Calculated properties

- Ca3SiO (space group Imma, #74): GAM V/N 21.1 Å^3/atom [experiment: Ca3SiO (Pnma): volume 20.98 Å³/atom (diffraction)]